Calculated properties

formula & symmetry & case & experiment & method & cell volume per atom [Å3/atom] \\
\hline
NaIn$_4$I$_5$ & R$\bar{3}$m & biaxial ε$_∥$ = +2.4%, (0001) plane & - & r2SCAN meta-GGA & 41.4 \\
cubic Laves phase TiCr$_2$ & - & - & TiCr2 (P63/mmc): volume = 14.05 Å³/atom (diffraction) & PET-OMAD-S (machine-learned potential) & 13.0 \\
lithium aluminum diselenide & I$\bar{4}$2d & - & - & PET-MAD-S 1.6 (machine-learned potential) & 23.2 \\
CrRu2MoN4 & P-3m1 & - & - & GGA-PBEsol & 9.3 \\
CoNi$_4$ & R$\bar{3}$m & - & - & EAM (force field) & 11.0 \\
In$_2$Al$_4$AsPSb$_4$ & Cm & - & - & PET-OMAD-S (machine-learned potential) & 28.1 \\
C$_4$H$_7$BrClNS$_2$ & Cc & - & - & PET-MAD-S 1.6 (machine-learned potential) & 13.8 \\
NbCu3Al & Cmcm & - & - & PET-OMAD-S (machine-learned potential) & 13.3 \\
ordered Ga$_{0.625}$Al$_{0.375}$Se$_{0.875}$S$_{0.125}$ & P3m1 & at p = 1.5 GPa & - & MACE-MPA-0+D3(BJ) (machine-learned potential) & 23.6 \\
ordered Hf$_{1.5}$Ti$_{0.5}$CrSi$_2$ & Amm2 & -1% uniaxial strain parallel to [100] & - & r2SCAN meta-GGA & 15.4 \\
MgIrRhAl & F-43m & - & - & SCAN & 13.5 \\
Sn7Ge7Si2 & P3m1 & - & - & r2SCAN meta-GGA & 27.6 \\